TiSnO2S2 (space group Cmmm, no. 65)
functional: DFT-PBE
m_h* (harmonic average over directions): 0.961 m_0

ZnMg3O4 (space group Pm-3m, no. 221)
functional: DFT-PBE
remark: doubtful
m_h* (harmonic average over directions): 0.972 m_0

mercury telluride (space group P3221, no. 154)
functional: DFT-r2SCAN
m_h* (harmonic average over directions): 0.660 m_0
G_VRH: 9.83 GPa
Young's modulus (Voigt–Reuss–Hill average): 23.87 GPa
c11: 25.36 GPa
c12: 3.10 GPa
experiment: HgTe (F-43m): hole mass = 0.5 m_e, shear modulus = 14.7 GPa, Young's modulus = 39.4 GPa (290 K, Hill average from single-crystal stiffnesses)

MoWSe2Te2 (space group P-6m2, no. 187)
functional: rev-vdW-DF2
m_h* (harmonic average over directions): 0.632 m_0

In2ScAlO6 (space group P-6m2)
functional: DFT-PBEsol
remark: doubtful
m_h* (harmonic average over directions): 2.610 m_0

lanthanum niobate (space group Cmmm, no. 65)
functional: DFT-PBEsol
m_h* (harmonic average over directions): 1.312 m_0

Na4H3F (space group Pm-3m, no. 221), +1% uniaxial strain along [110], other dimensions held
functional: DFT-PBEsol
remark: doubtful
m_h* (harmonic average over directions): 1.399 m_0

TiPbSr2O6 (space group P4mm, no. 99)
functional: DFT-PBEsol
m_h* (harmonic average over directions): 1.433 m_0
E − E(P4/mmm): -20.30 meV/atom

SiGe5N8 (space group Pm, no. 6), +1.5% uniaxial strain along [001]
functional: DFT-r2SCAN
remark: doubtful
m_h* (harmonic average over directions): 5.099 m_0

Ga2AlPAs2 (space group I-4m2)
functional: DFT-PBE
m_h* (harmonic average over directions): 0.157 m_0

NbTaLi2O6 (space group C2, no. 5)
functional: DFT-PBEsol
remark: doubtful
m_h* (harmonic average over directions): 1.434 m_0

ZnPb3SSe3 (space group R3m, no. 160)
functional: DFT (LDA)
m_h* (harmonic average over directions): 0.559 m_0

AlGa2InO6 (space group Cm, no. 8), at 6 GPa
functional: DFT-r2SCAN
remark: doubtful
m_h* (harmonic average over directions): 2.333 m_0

titanium dioxide(B), -1.5% biaxial strain in the (001) plane
functional: DFT-PBEsol
remark: doubtful
m_h* (harmonic average over directions): 3.735 m_0
experiment: unstrained TiO2 (anatase, I41/amd): hole mass = 0.8 m_e

Hf2SrBaO6 (space group P4/mmm, no. 123), -2% biaxial strain in the (001) plane
functional: GLLB-SC
remark: doubtful
m_h* (harmonic average over directions): 1.562 m_0

Ga4ZnCdO8 (space group C2/m, no. 12), +1% biaxial strain in the (001) plane, other dimensions held
functional: PBE+D3(BJ)
remark: doubtful
m_h* (harmonic average over directions): 1.673 m_0